DFT (r2SCAN) predicts that CaF$_{6}$Th (Cmmm, #65) has a magnetic moment of 0.0 μB per atom.

r²SCAN+rVV10 predicts that BaMg2As2 (I4/mmm) has a density ρ of 4.37 g/cc, a formation energy ΔE$_{cp}$ relative to the most competing phases of 30 meV atom⁻¹ and a cohesive energy per atom of 3.52 eV/atom.

DFT (r2SCAN) predicts that Ni3Sn-type MoRh$_{3}$ has a V/N of 14 Å³/atom. When it is measured, the volume is 14.02 Å³/atom (diffraction).

DFT (r2SCAN) predicts that Ca2Mn3Sb2O12 (R3) has a density ρ of 4.96 g/cc, a formation energy ΔE$_{cp}$ relative to the most competing phases of 36 meV atom⁻¹ and a cohesive energy per atom of 4.99 eV/atom.

DFT-PBE predicts that AuCaZn (Pnma, #62) has a ΔH$_{f}$ of -0.6 eV/atom.

DFT-PBE gives As$_{2}$FeK (P2$_{1}$/m, #11) a ΔH$_{f}$ of -0.3 eV/atom.

DFT (r2SCAN) predicts that Be$_{5}$Ru$_{3}$Si (Amm2, #38) (nonmagnetic calculation) has a V/N of 11 Å³/atom.

r²SCAN+U gives F$_{8}$Mn$_{3}$V (P-31m, #162) a density ρ of 4.02 g/cc and a formation energy ΔE$_{cp}$ relative to the most competing phases of 36 meV atom⁻¹.

HSEsol gives BrCl$_{2}$La$_{2}$ (P-3m1, #164) a magnetic moment of 0.0 μB per atom.

hybrid DFT (HSE06) gives Cs2NaInH6 (Fm-3m) a calculated band gap E$_{g}$ of 2.2 eV.

DFT (r2SCAN) predicts that CsIrO4 (C2/c) has an ion-clamped dielectric constant (r²SCAN) of 3.35.

r²SCAN+U predicts that rhombohedral lanthanum iron oxide has a largest local moment of 3.92 Bohr magnetons, a saturation magnetization of 0.00 T and a FM stabilisation energy against the most favourable competing order of -252.5 meV per magnetic atom. Experimentally, LaFeO3 (Pnma) has a saturation magnetisation of 0.008294 T (weak ferromagnetism of canted antiferromagnet). Experimentally, LaFeO3 (orthorhombic perovskite, Pnma) has an ordered moment of 3.9 μB (for Fe).

DFT (r2SCAN) gives NpP$_{2}$ (I4mm, #107) a V/N of 20 Å³/atom.

r²SCAN linear response, mean field gives orthorhombic perovskite samarium ferrite a mean-field T_N from linear-response exchange constants of 850 K.

DFT (r2SCAN) gives CsO$_{7}$ScV$_{2}$ (R3m, #160) a calculated band gap E$_{g}$ of 3.1 eV.

DFT (r2SCAN) predicts that Gd2Ta11Os7 (P2/m) has a density ρ of 17.45 g/cc, a cohesive energy per atom of 7.88 eV/atom and a DOS(E$_{F}$) of 0.49 per eV per atom.

DFT (r2SCAN) gives molybdenum(III) bromide (R-3, #148) a density ρ of 4.67 g/cc and a cohesive energy per atom of 3.20 eV/atom. Measurements on MoBr3 (hexagonal, P63/mcm) find a density of 4.89 g/cm³ (298 K).

DFT (r2SCAN) predicts that BeO$_{8}$P$_{2}$Ti (C2, #5) has a bulk elastic modulus of 11 GPa.

r²SCANh gives Ba$_{2}$O$_{6}$TeTi (R3m, #160) a ΔH$_{f}$ of -2.6 eV/atom.

hybrid DFT (HSE06) predicts that Rb2TaSbO6 (P-6m2) has a calculated lowest direct bandgap of 4.30 eV.

DFT (r2SCAN) gives Hf$_{2}$O$_{6}$Zr (Pmn2$_{1}$, #31) a V/N of 11 Å³/atom.

hybrid DFT (HSE06) predicts that AuIS$_{2}$ (C2/m, #12) has a calculated band gap E$_{g}$ of 0.8 eV.

r²SCAN+rVV10 gives lithium magnesium nitride (P4$_{2}$/mmc, #131) a ΔH$_{f}$ of -0.7 eV/atom.

DFT (r2SCAN) gives Li5CN3 (R32) a ΔH$_{f}$ of -0.5 eV/atom.